Crystal  Space group  Case  Functional  Remark  Result  experimental value
Rh3Nb2W  P4/mmm  -  SevenNet-l3i5 (machine-learned potential)  -  shear modulus (Hill average) 50.53 GPa; Young's modulus (Hill average) 141.8 GPa; elastic constant C11 321.1 GPa; elastic constant C12 177.5 GPa; elastic constant C13 216.5 GPa; elastic constant C33 337.4 GPa  -
CdPbBaO2Cl2  Cm  -  SevenNet-l3i5 (machine-learned potential)  -  shear modulus (Hill average) 12.94 GPa; Young's modulus (Hill average) 33.98 GPa; Poisson's ratio (Hill average) 0.313; longitudinal speed of sound in a polycrystal 2.949 km/s; transverse speed of sound in a polycrystal 1.539 km/s; elastic Debye temperature 177.0 K  -
Zn2CdSTe2  I-4m2  -3% uniaxial strain along [001]  optB88-vdW  -  calculated band gap 0.78 eV  -
NbTaSnO6  Cm  -  DFT-HSE06  -  calculated band gap 3.11 eV  -
TaSn2Se4Te2  C2/m  -  rVV10  -  formation energy -0.32 eV/atom  -
InBSb2  P-4m2  -2% uniaxial strain along [100]  HSE12s  -  volume 25.2 Å³/atom  -
SnBaSSe  Pmm2  -  DFT-HSE06  -  formation energy -1.33 eV/atom  -
Cr2Ti  Fd-3m  -0.5% uniaxial strain along [111]  DFT-r2SCAN  -  volume 13.2 Å³/atom  unstrained Cr2Ti (P63/mmc): volume = 14.05 Å³/atom (diffraction)
AlAuTa2  Cmm2  on the lattice of Ta2AuZn  DFT-PBEsol  -  density of states within about 0.2 eV of the Fermi level 0.516 states/eV per atom; mean Fermi velocity 4.037 10⁵ m/s; Drude plasma energy (mean over directions) 4.332 eV; resistivity times mean free path, ρλ (mean over directions) 15.45 10⁻¹⁶ Ω m²  -
Mo2WV2  R-3m  -  OFR2  -  calculated band gap 0.00 eV  -
Li6PO5F  F-43m  -  SOGGA  -  volume 10.3 Å³/atom  -
PtRuO4  Cmmm  +1.2% biaxial strain in the (001) plane  DFT-HSE06  doubtful: the run may have ended in a false, metastable or unconverged electronic or spin state  density of states within about 0.2 eV of the Fermi level 0.213 states/eV per atom  -
Mg2CdSeTe2  I-4m2  -  DFT-HSE06  -  formation energy -1.00 eV/atom  -
Zr2NbMo5  C2/m  -  DFT-HSE06  -  density of states within about 0.2 eV of the Fermi level 0.734 states/eV per atom; shear modulus (Hill average) 70.83 GPa; Young's modulus (Hill average) 190.5 GPa; Poisson's ratio (Hill average) 0.345; longitudinal speed of sound in a polycrystal 5.689 km/s; transverse speed of sound in a polycrystal 2.768 km/s  -
YSbO3  R3m  -  DFT-PBEsol  -  formation energy -2.44 eV/atom  -
ZrVS3Se  Cm  -  HSE06+D3(BJ)  -  largest spin moment on one atom 1.103 μB  -
NiRuBaAs2  I-4m2  -  DFT-HSE06  -  lowest optical phonon at the zone centre (negative if imaginary) 88.00 cm⁻¹  -
α-SnS  Pnma  -2.25% uniaxial strain along [010]  DFT-PBEsol  -  volume 23.4 Å³/atom  unstrained SnS (Pnma): volume = 24.54 Å³/atom (diffraction)
VFeSb  P63/mmc  +1.5% uniaxial strain along [1-100]  DFT-r2SCAN  doubtful: the cells may be in different spin or electronic states, so their differences needn't come from the stated change  density of states within about 0.2 eV of the Fermi level 0.748 states/eV per atom; spin polarisation near the Fermi level 14.51 %; largest spin moment on one atom 2.248 μB  -
SnGaZn2Au4La2  C222  -  mBEEF  -  formation energy -0.76 eV/atom  -
CdS  P63mc  -  DFT-HSE06  -  calculated smallest direct gap 2.158 eV  CdS (cubic, F-43m): band gap = 2.48 eV
Ba2O8IBr3  C2  -  DFT-r2SCAN  doubtful: the cell and its end members may not have kept one structure  energy of mixing from BaO4Br2 and BaO4I2 in the Ccce structure 1.118 meV/atom  -
InGeBi  Cm  -  DFT-HSE06  -  lowest optical phonon at the zone centre (negative if imaginary) 23.92 cm⁻¹  -
PtSrBaCl  P21/m  -  DFT-r2SCAN  -  density of states within about 0.2 eV of the Fermi level 0.381 states/eV per atom  -
PbSi3  P-6m2  -  DFT-PBEsol  -  calculated band gap 0.00 eV  -
BiAs2PS6  Pm  -  r²SCAN+D3(BJ)  -  electron effective mass 0.33 m_e  -
MgZr3  Pmmm  -  DFT-r2SCAN  -  formation energy 0.04 eV/atom  -
AlCr  Pm-3m  -  DFT-r2SCAN  not the ground state  volume 13.9 Å³/atom  -
SrCa  R-3m  on the lattice of BaCa  SOGGA11  -  resistivity times mean free path, ρλ (in the basal plane) 15.10 10⁻¹⁶ Ω m²; resistivity times mean free path, ρλ (along c) 15.63 10⁻¹⁶ Ω m²  -
ZnBeTeS  Pm  -  DFT-r2SCAN  -  highest zone-centre vibration of the computed cell 519.1 cm⁻¹; energy of mixing from BeZnTe2 and BeZnS2 in the Pmn21 structure 85.86 meV/atom  -
Mg3Cd2HgTe6  P3m1  -  PET-MAD-S 1.6 (machine-learned potential)  -  formation energy -0.77 eV/atom  -
Al3CaSr2  P4/mmm  on the lattice of Sr2CaMg3  revTPSS  -  calculated band gap 0.00 eV  -